First-principles data

[rev-vdW-DF2] chalcopyrite zinc germanium diarsenide in #122: enthalpy of formation = -0.2 eV atom⁻¹; vs experimental value: formation enthalpy = -73.2 kJ/mol
[r2SCAN+U+rVV10] monoclinic InMnCaO4 in #5: net spin moment = 0.0 Bohr magnetons per atom
[r2SCAN+rVV10] cubic SnZrF6 in #225: density ρ = 3.16 g/cc, formation energy with respect to competing phases = 125 meV per atom, energy of cohesion = 5.20 eV atom⁻¹; vs experimental value: SnZrF6 (phase not stated): density = 4.21 g/cm³ (298 K)
[r2SCAN+rVV10] TiTeI in P63mc (remark: the magnetic order is undecided): net spin moment = 0.3 Bohr magnetons per atom
[r2SCAN] orthorhombic Zn2Au4Sc3 in #38: enthalpy of formation = -0.7 eV atom⁻¹
[r2SCAN] AlV2S4 in I41md: net spin moment = 0.0 Bohr magnetons per atom
[spin-polarised G0W0@r2SCAN (with PBE+U's spin-orbit coupling added)] tetragonal spinel V2MnO4 in #88, start: r²SCAN: fundamental gap from one-shot GW on top of r2SCAN with SOC included = 1.10 eV, splitting between majority- and minority-spin CBMs in r²SCAN-based G0W0 with spin-orbit interaction = 0.31 eV, E(lowest empty d) − E_CBM (G₀W₀/r²SCAN + SOC) = 0.00 eV
[PBE] Rb2LiAsO4 in Cmc21: cell volume per atom = 18 Å³ per atom; vs experimental value: volume = 16.88 Å³/atom (diffraction)